Calculated properties

La3O4 (P-3m1) | r2SCAN | V/N: 17.8 Å^3/atom
NbWCo2 (#12) | r2SCAN | V/N: 13.6 Å^3/atom
SrO2 (#1) | r2SCAN | V/N: 15.1 Å^3/atom [experiment: SrO2 (I4/mmm): volume 13.76 Å³/atom (diffraction)]
W3In (P21/m) | r2SCAN | V/N: 18.6 Å^3/atom